Sr3Rh6Bi5 [Pmmn] / r²SCAN / shortest Rh–Bi distance: 2.68 angstrom / nearest-neighbour spacing d(Rh–Rh): 2.72 angstrom / shortest Sr–Rh distance: 3.27 angstrom / shortest Sr–Bi distance: 3.37 angstrom
Mn3RuN [Pmmm] / r²SCAN / shortest Mn–N distance: 1.94 angstrom / shortest Mn–Ru distance: 2.71 angstrom
Au2HfAl [Fm-3m] / r²SCAN / C11: 170 GPa / C12: 153 GPa / C44: 43.7 GPa
Rh3PdGa2 [Pmc21] / r²SCAN (remark: metallic, and in good metals electrons carry most of the heat) / bulk-to-shear modulus ratio: 2.89 / vl: 5.27 km/s / transverse sound velocity: 2.56 km/s / Debye-averaged speed of sound: 2.88 km/s / Debye temperature (ΘD): 357 K / minimum lattice thermal conductivity: 1.0 W m-1 K-1
Ba2Ni2Sb2N [C2/m] / r²SCAN / net spin moment μS from a spin-orbit calculation: 0.39 μB per formula unit
BaAuAl2Si [I4mm] / r²SCAN / g(EF): 0.30 per eV per atom
CsCl-type CsF / r²SCAN / average volume per atom: 24 Å³/atom; vs experiment: CsF (Fm-3m): volume 27.11 Å³/atom (diffraction)
GaMo4Se4S4 [F-43m] / r²SCAN / centre of gravity of the occupied Se 4p states with respect to the top of the valence band: -3.16 eV / 3p-projected electron count per S site in the occupied bands: 4.2 / centre of gravity of the occupied S 3p states with respect to the top of the valence band: -3.80 eV
RbZn2F6 [P-31m] / r²SCAN / calculated electronic band gap: 0.0 eV
CsPTeO5 [P-1] / r²SCAN / hole effective mass at 9° from the a axis: 1.6 m₀ / effective hole mass along a direction tilted 15° from the c axis: 3.6 m₀ / mh* normal to the ac plane: 17 m₀
Cu2NiTi3(PO4)6 [P1] / r2SCAN+U / average electron effective mass: 10.00 m₀
CsTl2SbBr6 [R3] / r2SCAN+rVV10 / average electron effective mass: 2.10 m₀
Rb6I3Br2Cl [C2/m] / r2SCAN+rVV10 shifted to the HSE06 gap / refractive index n (λ → ∞): 1.65 / optical dielectric constant: 2.73 / n at 589 nm: 1.68 / long-wavelength birefringence: 0.005 / birefringence value (Δn) at λ = 589 nm: 0.005 / Abbe number (νd): 32
NaAgRuF6 [P-31c] / r²SCAN / density-of-states mass of conduction electrons: 5.8 m₀ / effective density of states for electrons at room temperature: 3.5e+20 cm^-3 / E(next same-spin CB) − E(lowest CB): 0.00 eV / energy of the opposite-spin conduction band minimum above the CBM: 1.61 eV / hole effective mass mp*: 3.9 m₀ / density of states effective mass of holes: 2.5 m₀
MgZrSe3 [P21/m] / r2SCAN+rVV10 shifted to the HSE06 gap / refractive index n (λ → ∞): 2.99 / optical dielectric constant: 8.92 / n at 589 nm: 3.58 / long-wavelength birefringence: 0.326 / birefringence value (Δn) at λ = 589 nm: 0.729 / lowest photon energy with direct absorption coefficient α_dir ≥ 1 μm⁻¹: 1.55 eV
PbSn2As2 [R-3m] / r2SCAN+rVV10 / ΔEf: -0.1 eV atom⁻¹